Ga2AgTi (space group P-6m2, No. 187) by GGA-PBEsol → mean density of states in a window of roughly ±0.2 eV centred on EF 0.535 states/eV per atom, mean magnitude of the group velocity on the Fermi surface 3.724 10⁵ m/s, modulus of rigidity (Hill average) 57.20 GPa, isotropic Young's modulus in the Voigt–Reuss–Hill (VRH) scheme 146.9 GPa, elastic stiffness coefficient c11 172.5 GPa, elastic stiffness coefficient c12 72.01 GPa
arsenopyrite-type OsAsS by DFT-LDA → calculated min. direct gap 1.479 eV
Zr2CN (space group P-6m2) by GGA-PBE → calculated energy gap 0.00 eV
cubic perovskite TaKO3 by DFT-LDA → conduction-band effective mass 0.38 mₑ; vs experiment: electron mass 0.8 m_e (perovskite, density-of-states, Seebeck coefficient)
stishovite (SiO2) (space group P4_2/mnm, No. 136) by PET-OMAD-S (machine-learned potential) → incompressibility 281 GPa; vs experiment: bulk modulus 298 GPa (stishovite, isothermal, Birch-Murnaghan fit with K' = 0.7, static compression X-ray diffraction)
L10 PdPt (space group P4/mmm) by GGA-PBEsol → volume 14.7 Å³/atom
zinc-blende ZnS (space group F-43m), -0.75% uniaxial strain along [111] by GGA-PBEsol → calculated energy gap 2.07 eV; vs experiment: unstrained ZnS (sphalerite, F-43m): band gap 3.6 eV
zinc-blende BP, +2.25% shear strain between [110] and [001] by HSEsol → calculated energy gap 1.77 eV; vs experiment: unstrained BP (F-43m): band gap 2.1 eV